First-principles data

According to r²SCAN, Ba2ZnO3 [C2/c, no. 15] (remark: without LO-TO splitting) has a highest phonon wavenumber at q = 0 (without LO–TO splitting) of 607 cm-1.
At the r²SCAN level, HfSnO4 [P2/c, no. 13] (remark: without LO-TO splitting) shows a highest phonon wavenumber at q = 0 (without LO–TO splitting) of 761 cm-1.
According to r²SCAN, CaTe2O5 [P2_1/c, no. 14] (remark: without LO-TO splitting) has a highest phonon wavenumber at q = 0 (without LO–TO splitting) of 796 cm-1.
At the r²SCAN level, Sr2HfS4 [Pbam, no. 55] (remark: without LO-TO splitting) shows a highest phonon wavenumber at q = 0 (without LO–TO splitting) of 337 cm-1.
At the r²SCAN level, Al5C3N [P6_3/mmc, no. 194] (remark: without LO-TO splitting) shows a highest phonon wavenumber at q = 0 (without LO–TO splitting) of 860 cm-1. Measurements on Al5C3N (P63mc) find a highest zone-centre phonon of 855 cm⁻¹ (powder, Raman backscattering).
According to HSE, GaOF [P4_12_12, no. 92] (remark: without LO-TO splitting) has a highest phonon wavenumber at q = 0 (without LO–TO splitting) of 787 cm-1.
At the r²SCAN level, GdTaO4 [I41/a] (remark: without LO-TO splitting) shows a highest phonon wavenumber at q = 0 (without LO–TO splitting) of 819 cm-1.
At the r²SCAN level, La2Bi4O9 [C2, no. 5] (remark: without LO-TO splitting) shows a highest phonon wavenumber at q = 0 (without LO–TO splitting) of 595 cm-1.
At the r²SCAN level, La6MoO12 [R-3, no. 148] (remark: without LO-TO splitting) shows a highest phonon wavenumber at q = 0 (without LO–TO splitting) of 722 cm-1.
At the r2SCAN+U level, NiZr(BO3)2 [R-3, no. 148] (remark: without LO-TO splitting) shows a highest phonon wavenumber at q = 0 (without LO–TO splitting) of 1234 cm-1.
According to HSE, Cd2V2O7 [C2/m, no. 12] (remark: without LO-TO splitting) has a highest phonon wavenumber at q = 0 (without LO–TO splitting) of 957 cm-1.
According to r2SCAN+D4, AgAuCl4 [C2/c, no. 15] (remark: without LO-TO splitting) has a highest phonon wavenumber at q = 0 (without LO–TO splitting) of 348 cm-1.